DFT results

When Sr2BiTaO6 (space group C2/m, #12) is calculated with r2SCAN shifted to the HSE06 gap + SOC, the static refractive index n(0) is 2.21, the electronic dielectric constant is 4.90, the RI at 589 nm is 2.32, the double refraction at long wavelengths is 0.041, the birefringence at 589 nm is 0.040 and the ν_d is 13.
We ran r2SCAN shifted to the HSE06 gap on MgZnPtO4 (space group Imma) and found that its static refractive index n(0) is 2.16, its electronic dielectric constant is 4.68, its RI at 589 nm is 2.23, its double refraction at long wavelengths is 0.136, its birefringence at 589 nm is 0.143 and its direct-transition absorption onset at α = 1 × 10⁴ cm⁻¹ is 3.59 eV.
When RaFeF6 (space group C2/m, #12) is calculated with r2SCAN+U shifted to the HSE06 gap, the static refractive index n(0) is 1.71, the electronic dielectric constant is 2.93, the RI at 589 nm is 1.86, the double refraction at long wavelengths is 0.065, the birefringence at 589 nm is 0.052 and the direct-transition absorption onset at α = 1 × 10⁴ cm⁻¹ is 2.19 eV.
When Ac3Pa2N5S2 (space group I4/mmm) is calculated with r2SCAN shifted to the HSE06 gap + SOC, the static refractive index n(0) is 2.60, the electronic dielectric constant is 6.75, the RI at 589 nm is 2.75, the double refraction at long wavelengths is 0.042, the birefringence at 589 nm is 0.058 and the direct-transition absorption onset at α = 1 × 10⁴ cm⁻¹ is 2.87 eV.
We ran r2SCAN+rVV10 shifted to the HSE06 gap on Mg4TeSe3 (space group R3m) and found that its static refractive index n(0) is 2.15, its electronic dielectric constant is 4.63, its RI at 589 nm is 2.25, its double refraction at long wavelengths is 0.005, its birefringence at 589 nm is 0.006 and its direct-transition absorption onset at α = 1 × 10⁴ cm⁻¹ is 3.41 eV.
When Cs10O3Br4 (space group I4/mmm, #139) is calculated with r2SCAN+rVV10 shifted to the HSE06 gap, the static refractive index n(0) is 1.71, the electronic dielectric constant is 2.93, the RI at 589 nm is 1.75, the double refraction at long wavelengths is 0.029, the birefringence at 589 nm is 0.051 and the direct-transition absorption onset at α = 1 × 10⁴ cm⁻¹ is 3.25 eV.
We ran r2SCAN shifted to the HSE06 gap + SOC on Cs3NaAg2Bi2 (space group Pm, #6) and found that its static refractive index n(0) is 2.95, its electronic dielectric constant is 8.73, its RI at 589 nm is 3.56, its double refraction at long wavelengths is 0.466, its birefringence at 589 nm is 0.974 and its direct-transition absorption onset at α = 1 × 10⁴ cm⁻¹ is 1.22 eV.
We ran r2SCAN+rVV10 shifted to the HSE06 gap on Na3YPu2Te6 (space group C2/m, #12) and found that its static refractive index n(0) is 2.53, its electronic dielectric constant is 6.38, its RI at 589 nm is 2.86, its double refraction at long wavelengths is 0.223, its birefringence at 589 nm is 0.466 and its direct-transition absorption onset at α = 1 × 10⁴ cm⁻¹ is 2.10 eV.
We ran r2SCAN shifted to the HSE06 gap on Li2UV2S6 (space group C2/m) and found that its static refractive index n(0) is 3.07, its electronic dielectric constant is 9.44, its RI at 589 nm is 3.35, its double refraction at long wavelengths is 1.162, its birefringence at 589 nm is 1.723 and its direct-transition absorption onset at α = 1 × 10⁴ cm⁻¹ is 1.13 eV.
We ran r2SCAN shifted to the HSE06 gap on Cu2MgSnSe4 (copper magnesium tin selenide) (space group I-4, #82) and found that its static refractive index n(0) is 3.00, its electronic dielectric constant is 8.99, its RI at 589 nm is 3.21, its double refraction at long wavelengths is 0.042, its birefringence at 589 nm is 0.115 and its direct-transition absorption onset at α = 1 × 10⁴ cm⁻¹ is 1.00 eV.
We ran r2SCAN shifted to the HSE06 gap on MgTa2O6 (magnesium ditantalate) (space group Pmn2_1, #31) and found that its static refractive index n(0) is 2.10, its electronic dielectric constant is 4.43, its RI at 589 nm is 2.16, its double refraction at long wavelengths is 0.073, its birefringence at 589 nm is 0.081 and its ν_d is 28. Experiment gives MgTa2O6 (P42/mnm) a refractive index of 2.18 (along c, direct focusing in a polarizing microscope).
When Na5AsS4Cl2 (space group Amm2) is calculated with r2SCAN+rVV10 shifted to the HSE06 gap, the static refractive index n(0) is 1.84, the electronic dielectric constant is 3.40, the RI at 589 nm is 1.90, the double refraction at long wavelengths is 0.035, the birefringence at 589 nm is 0.044 and the ν_d is 21.
We ran r2SCAN+rVV10 shifted to the HSE06 gap on Mg2Ga2Se3S2 (space group P-3m1) and found that its static refractive index n(0) is 2.44, its electronic dielectric constant is 5.98, its RI at 589 nm is 2.60, its double refraction at long wavelengths is 0.053, its birefringence at 589 nm is 0.080 and its direct-transition absorption onset at α = 1 × 10⁴ cm⁻¹ is 2.62 eV.
When SrSnCl4 (space group I-4m2, #119) is calculated with r2SCAN+rVV10 shifted to the HSE06 gap, the static refractive index n(0) is 1.92, the electronic dielectric constant is 3.67, the RI at 589 nm is 2.06, the double refraction at long wavelengths is 0.139, the birefringence at 589 nm is 0.267 and the direct-transition absorption onset at α = 1 × 10⁴ cm⁻¹ is 2.72 eV.
We ran r2SCAN+rVV10 shifted to the HSE06 gap on CsC3N3Se3 (space group C2/c, #15) and found that its static refractive index n(0) is 2.23, its electronic dielectric constant is 4.96, its RI at 589 nm is 2.65, its double refraction at long wavelengths is 0.969, its birefringence at 589 nm is 1.824 and its direct-transition absorption onset at α = 1 × 10⁴ cm⁻¹ is 2.39 eV.
When ZnIn2S4 (indium zinc sulfide) (space group P6_3mc, #186) is calculated with r2SCAN+rVV10 shifted to the HSE06 gap, the static refractive index n(0) is 2.57, the electronic dielectric constant is 6.60, the RI at 589 nm is 2.78, the double refraction at long wavelengths is 0.168, the birefringence at 589 nm is 0.372 and the direct-transition absorption onset at α = 1 × 10⁴ cm⁻¹ is 1.70 eV. Experimentally, ZnIn2S4 (R3m) has a refractive index of 2.5 (single crystal, at 480 nm, interference fringes at 10 micrometre wavelength). Experimentally, ZnIn2S4 (layered) has an electronic permittivity of 6 (in the basal plane, 300 K, infrared).
When Mg4TeSe2S (space group P-4m2) is calculated with r2SCAN+rVV10 shifted to the HSE06 gap, the static refractive index n(0) is 2.13, the electronic dielectric constant is 4.54, the RI at 589 nm is 2.22, the double refraction at long wavelengths is 0.015, the birefringence at 589 nm is 0.019 and the ν_d is 17.
We ran r2SCAN shifted to the HSE06 gap on Tl3Mg2F7 (space group I4/mmm, #139) and found that its static refractive index n(0) is 1.82, its electronic dielectric constant is 3.32, its RI at 589 nm is 1.86, its double refraction at long wavelengths is 0.019, its birefringence at 589 nm is 0.023 and its ν_d is 27.
We ran r2SCAN shifted to the HSE06 gap on Ac2BiH3 (space group C2/m, #12) and found that its static refractive index n(0) is 3.24, its electronic dielectric constant is 10.5, its RI at 589 nm is 3.80, its double refraction at long wavelengths is 0.113, its birefringence at 589 nm is 0.673 and its direct-transition absorption onset at α = 1 × 10⁴ cm⁻¹ is 1.44 eV.
When Li3Mn2(HP2O7)(P2O7) (space group P1, #1) is calculated with r2SCAN+U shifted to the HSE06 gap, the static refractive index n(0) is 1.60, the electronic dielectric constant is 2.55, the RI at 589 nm is 1.61, the double refraction at long wavelengths is 0.035, the birefringence at 589 nm is 0.037 and the ν_d is 71.
When Rb2ThI5Cl (space group I4mm, #107) is calculated with r2SCAN+rVV10 shifted to the HSE06 gap, the static refractive index n(0) is 1.94, the electronic dielectric constant is 3.75, the RI at 589 nm is 2.01, the double refraction at long wavelengths is 0.031, the birefringence at 589 nm is 0.037 and the ν_d is 17.
When CeSnBr6 (space group C2/m, #12) is calculated with r2SCAN+rVV10 shifted to the HSE06 gap, the static refractive index n(0) is 2.35, the electronic dielectric constant is 5.53, the RI at 589 nm is 2.26, the double refraction at long wavelengths is 0.456, the birefringence at 589 nm is 0.782 and the direct-transition absorption onset at α = 1 × 10⁴ cm⁻¹ is 1.66 eV.
When CsPaF6 (space group R-3, #148) is calculated with r2SCAN shifted to the HSE06 gap + SOC, the static refractive index n(0) is 1.51, the electronic dielectric constant is 2.27, the RI at 589 nm is 1.52, the double refraction at long wavelengths is 0.021, the birefringence at 589 nm is 0.021 and the ν_d is 74.
We ran r2SCAN+U shifted to the HSE06 gap on CrVO3 (space group R3c, #161) and found that its static refractive index n(0) is 2.31, its electronic dielectric constant is 5.32, its RI at 589 nm is 2.41, its double refraction at long wavelengths is 0.005, its birefringence at 589 nm is 0.011 and its ν_d is 15.